* C<sub>10</sub>H<sub>8</sub>BrNO<sub>2</sub>S in P-1: HISS calculated lowest direct bandgap 5.101 eV
* GaBN<sub>2</sub> in R3m: PET-OMAD-S (machine-learned potential) enthalpy of formation -0.6 eV/atom
* Mg<sub>3</sub>Sn<sub>2</sub>ZnO<sub>6</sub> in P4mm: rev-vdW-DF2 reciprocal of the direction-averaged inverse hole effective mass 2.143 mₑ
* FeCoGa in P6<sub>3</sub>/mmc: DFT (LDA) magnetic moment 1.0 μB per atom
* Gd<sub>3</sub>Si<sub>7</sub> in Cmmm: MACE-MPA-0 (machine-learned potential) frequency of the lowest Γ-point optical mode (negative values denote imaginary frequencies) -168.5 cm^-1
* Li2Bi2ZrO4Se2 in I4/mmm: r2SCAN+D3(BJ) atomic volume 15 Å³/atom
* Sc2CI2 in P-3m1, -0.5% biaxial strain in the (0001) plane: HSE06+D3 calculated lowest direct bandgap 1.949 eV, ΔE vs. the undeformed cell 0.720 meV per atom, direction-averaged in-plane stress σ<sub>ip</sub> (positive for tension) -0.945 GPa
* 4H-zinc(II) sulfide, uniaxial strain ε = -1% along [1-100]: HLE16 calculated lowest direct bandgap 3.616 eV [measured: unstrained ZnS (4H, P63mc): band gap = 3.85 eV]
* tantalum phosphide in I4<sub>1</sub>md, under biaxial strain of -3% in the (100) plane: DFT-r2SCAN reflectance (589 nm) 49.33 %, RI at 589 nm 4.289, RI at 193 nm 2.668, extinction coefficient k at 193 nm 2.506
* Ba<sub>4</sub>AsO<sub>6</sub> in R-3c: DFT-r2SCAN ρ<sub>calc</sub> 6.116 g/cc, avg. NN distance r<sub>NN</sub> 2.296 Å, cell parameter a 10.27 Å, lattice parameter c 12.84 Å, mean As-site bond distance (CN = 6) 2.054 Å
* C3H5N9 in P-1, -3% biaxial strain in the (001) plane: r2SCAN+D3(BJ) atomic volume 9 Å³/atom [measured: unstrained C3H5N9 (P-1): volume = 9.92 Å³/atom (150 K, diffraction)]
* MgHg<sub>2</sub>ZnTe<sub>4</sub> in R3m, R3m chemical order, 10% hetero-pairs: DFT-PBEsol configurational energy relative to the ordered R3m structure containing 40% unlike pairs -2.612 meV per atom
* Ni5Cu7 in P3m1, +2.4% biaxial strain in the (0001) plane: vdW-DF2 magnetic moment 0.1 μB per atom
* Fr<sub>9</sub>Bi<sub>2</sub>Sb in Immm, (010) in-plane biaxial strain of -2.25%, no out-of-plane cell relaxation: DFT-PBEsol density of states within about 0.4 eV of the Fermi energy 0.482 states/eV per atom, ΔE vs. the undeformed cell 3.924 meV per atom, direction-averaged in-plane stress σ<sub>ip</sub> (positive for tension) -0.581 GPa
* In<sub>2</sub>Ga<sub>3</sub>P<sub>4</sub>As in Cm, at p = 2 GPa: SevenNet-0 (machine-learned potential) atomic volume 23 Å³/atom
* Al<sub>4</sub>B<sub>3</sub>P<sub>3</sub>As<sub>4</sub> in R3m: r2SCAN0 calculated lowest direct bandgap 2.215 eV
* lithium orthothiostannate in I-42m: DD-RSH-CAM calculated lowest direct bandgap 4.663 eV [measured: Li4SnS4 (orthorhombic, Pnma): band gap = 3.54 eV]
* CdCrSi<sub>4</sub>O<sub>10</sub> in P4/ncc: DFT-HSE06 frequency of the lowest Γ-point optical mode (negative values denote imaginary frequencies) 42.52 cm^-1
* K2TiWN4 in I-4: MACE-MPA-0 (machine-learned potential) atomic volume 18 Å³/atom
* Na<sub>2</sub>InAlS<sub>4</sub> in I-4, at the lattice parameters of Na<sub>2</sub>InAlSe<sub>4</sub>: PET-OMat-S (machine-learned potential) bulk modulus K 17 GPa
* TiRh<sub>4</sub>Zn<sub>2</sub>Ge in I4mm: DFT-PBEsol bulk modulus K 215 GPa
* Cs<sub>2</sub>SnPbSe<sub>6</sub> in P1: DFT-r2SCAN atomic volume 37 Å³/atom
* TaW<sub>3</sub>SSe<sub>7</sub> in P3m1, uniaxial strain ε = -1.5% along [11-20]: r2SCAN+D3(BJ) atomic volume 20 Å³/atom
* WNb in Cmmm: DFT-PBEsol density of states within about 0.2 eV of the Fermi energy 0.617 states/eV per atom, ⟨v<sub>F</sub>⟩ 7.579 10⁵ m/s, total-energy difference E − E_Cmme -14.59 meV per atom